DFT results

Formula & Space group & System & Method & Remark & Result & experimental value \\
\hline
Y3CoAl3Si2 & P-62m & - & SevenNet-0 (machine-learned potential) & - & lowest Γ-point phonon frequency excluding acoustic modes (imaginary reported as negative) 88.74 cm^-1 & - \\
AlErSi2 & P-3m1 & - & PET-OMat-S (machine-learned potential) & - & second-order elastic constant C44 51.80 GPa; Poisson's ratio (Voigt–Reuss–Hill average) 0.293; vL (polycrystal) 4.979 km s⁻¹; S-wave velocity of the polycrystalline material 2.693 km s⁻¹; Debye characteristic temperature from elastic data 333.3 K & - \\
Ba2TiSnO6 & Fm-3m & -1.5% biaxial strain in the (001) plane & PBEsol & - & energy difference ΔE with respect to the unstrained lattice 6.808 meV/atom; average in-plane stress (σxx + σyy)/2 (tensile > 0) -5.361 GPa & - \\
Mg2Zn3S2O3 & P1 & - & r2SCAN & - & hole conductivity effective mass (directional harmonic mean) 0.801 m_e & - \\
H3S2 & P1 & - & B3LYP & - & calculated smallest valence-to-conduction band gap at the same k-point 5.266 eV & - \\
CsH5P2O8 & P-1 & +3% biaxial strain parallel to (100), zero out-of-plane strain & r2SCAN & - & CBM effective mass 0.51 m_e & - \\
GaAl3BP5 & Cm & uniaxial strain ε = +2% along [001] & GFN1-xTB (tight binding) & - & energy difference ΔE with respect to the unstrained lattice 2.055 meV/atom; tension-positive uniaxial stress 1.719 GPa & - \\
NiFe3S6 & R-3 & - & N12 & - & magnetic moment 0.16 μB/atom & - \\
PtRhMnTa & Pmmm & 120° spin spiral & LDA & doubtful & E − E(FM start) 55.54 meV per Mn atom & - \\
CaGdSeS & P4mm & - & SevenNet-0 (machine-learned potential) & not the ground state; without LO-TO splitting & highest-frequency Γ mode without LO–TO splitting 248 cm^-1 & - \\
Al4Co4TaTi3 & Pmm2 & - & OFR2 & doubtful: it includes the strain energy of another functional's geometry & ΔEf -0.27 eV atom⁻¹ & - \\
hcp nickel & P6_3/mmc & - & PBEsol+DMFT & - & long-time d-shell moment in the paramagnet (maximum over sites) 0.334 Bohr magnetons; largest instantaneous d-shell magnetic moment 1.042 Bohr magnetons; quasi-particle mass in units of the bare band mass 2.316 & - \\
AlCu2Pt2 & R-3m & - & PET-OMat-S (machine-learned potential) & - & second-order elastic constant C44 47.23 GPa; Poisson's ratio (Voigt–Reuss–Hill average) 0.332; vL (polycrystal) 4.452 km s⁻¹; S-wave velocity of the polycrystalline material 2.233 km s⁻¹; Debye characteristic temperature from elastic data 309.0 K & - \\
Al3Mo2 & I4/mmm & at 6 GPa & LAK & - & R(589 nm) 55.52 %; refractive index at a wavelength of 589 nm 3.507; optical constant k at λ = 589 nm 3.351; refractive index at a wavelength of 193 nm 2.267; optical constant k at λ = 193 nm 2.765 & - \\
SnCl3Br & Pmn21 & at 0.5 GPa & MACE-MPA-0+D3(BJ) (machine-learned potential) & - & average volume per atom 32.7 Å³ per atom & - \\
Nb6TiGe & Amm2 & - & r2SCAN & - & average volume per atom 17.5 Å³ per atom & - \\
Nb8Au & I4/mmm & - & GFN1-xTB (tight binding) & - & average volume per atom 18.0 Å³ per atom & - \\
Sr3Fe3Si2NbO14 & P321 & UUD spin structure & PBEsol+SOC & doubtful: differences from other cells or methods may come from unequal k-meshes, smearings or other settings & maximum local spin moment 3.876 Bohr magnetons & Sr3Fe3Si2NbO14 (P321): ordered moment = 3.87 μB (for Fe, 1.8 K, neutron powder diffraction) \\
davemaoite (calcium metasilicate) & Pm-3m & - & r2SCAN & - & a 3.571 Å; density 4.236 g/cm³; average nearest-neighbour interatomic distance 1.933 Å & density = 4.23 g/cm³ (perovskite, 298 K) \\
PbCu2SeS2 & Cc & - & PET-OMAD-S (machine-learned potential) & - & arithmetic mean of the Voigt and Reuss shear moduli 13.10 GPa; Hill-averaged Young's modulus 36.73 GPa; Poisson's ratio (Voigt–Reuss–Hill average) 0.401; vL (polycrystal) 3.606 km s⁻¹; S-wave velocity of the polycrystalline material 1.464 km s⁻¹; Debye characteristic temperature from elastic data 177.2 K & - \\
GaCu2AgTe4 & I-42m & (001)-plane biaxial strain: +1% & HSE06 & - & mean density of states in a window of roughly ±0.2 eV centred on EF 0.510 states/eV per atom & - \\
Ni2Y2O7 & Fd-3m & - & PBEsol & - & calculated smallest valence-to-conduction band gap at the same k-point 0.703 eV & - \\
Pd2Te & P6_3/mmc & - & r2SCAN & - & compression modulus 119 GPa & - \\
Co3MoW2 & Pmm2 & (010)-plane biaxial strain: -1.2% & r2SCAN & - & a 2.639 Å; unit-cell edge length b 3.599 Å; cell length c 8.140 Å; density 13.75 g/cm³; average nearest-neighbour interatomic distance 2.529 Å; smallest first-neighbour distance of molybdenum 2.599 Å & - \\
ReVS4 & Cm & at 4 GPa & HSEsol & - & calculated band-gap energy 0.00 eV & - \\
FeNb6Sb2 & P-62m & constrained to the Nb6FeBi2 lattice & r2SCAN & - & mean density of states in a window of roughly ±0.2 eV centred on EF 0.679 states/eV per atom & - \\
MnAg3Sc3Se8 & R-3m & - & PBEsol & - & average volume per atom 21.9 Å³ per atom & - \\
CrLaC2 & Amm2 & at 8 GPa & PBEsol & - & a 3.968 Å; unit-cell edge length b 4.595 Å; cell length c 5.887 Å; density 6.651 g/cm³; average nearest-neighbour interatomic distance 1.856 Å; smallest first-neighbour distance of carbon 1.437 Å & - \\
MoCrTa2 & P4/mmm & - & r2SCAN+rVV10 & - & mean density of states in a window of roughly ±0.2 eV centred on EF 0.881 states/eV per atom; average vF 5.304 10⁵ m/s & - \\
PbZn4S2Te3 & Cm & - & LAK & doubtful: it includes the strain energy of another functional's geometry & ΔEf -0.67 eV atom⁻¹ & - \\
Sn2Pb4SeTe5 & P3m1 & - & LDA & doubtful: the gap is so narrow that the bands may be inverted & hole conductivity effective mass (directional harmonic mean) 0.058 m_e & - \\
Ir4Mn5 & I4/mmm & at 3 GPa & r2SCAN & not the ground state & magnetic moment 1.48 μB/atom & - \\